Benchmark for C4H9N (P21/c)

### Volume
| source | value | notes |
|---|---|---|
| measured | 8.05 Å³/atom | 135 K, diffraction |
| measured | 8.26 Å³/atom | 205 K, diffraction |
| measured | 8.10 Å³/atom | 170 K, diffraction |
| HSE06+D3 | 7.672 Å³/atom | calculated |
| r²SCAN+rVV10 | 7.42 Å³/atom | calculated |
| r²SCAN+D3(BJ) | 7.483 Å³/atom | calculated |
| PET-OMat-S+D3(BJ) (machine-learned potential) | 7.597 Å³/atom | calculated |
| rVV10 | 7.479 Å³/atom | calculated |